{"formula": "rhombohedral GaInO3", "sg": "R3c", "case": "neutral vacant In site, relative to the pure elements, supercell of 40 atoms", "xc": "r2SCAN", "remark": "doubtful: it includes the strain energy of another functional's geometry", "energy of formation [eV]": 9.3}
{"formula": "Ge2SSe", "sg": "Pmc21", "case": "sheet, 1 layer", "xc": "HSE06@PBE", "computed band gap Eg [eV]": 1.7, "experimental value": "bulk Ge2SSe (alloy, Pnma): band gap 1.38 eV (polarised absorption and photoreflectance)"}
{"formula": "orthorhombic HfN3Zr2", "sg": "Immm", "case": "(001) surface, 14.4-Å-thick slab", "xc": "PBE", "remark": "doubtful: it includes the strain energy of another functional's geometry", "surface energy [J m-2]": 2.5}
{"formula": "orthorhombic tantalum pentoxide", "sg": "Cmmm", "xc": "HSE06@PBE", "computed smallest direct gap [eV]": 4.562, "experimental value": "Ta2O5 (Amm2): band gap 4.0 eV (powder, diffuse reflectance)"}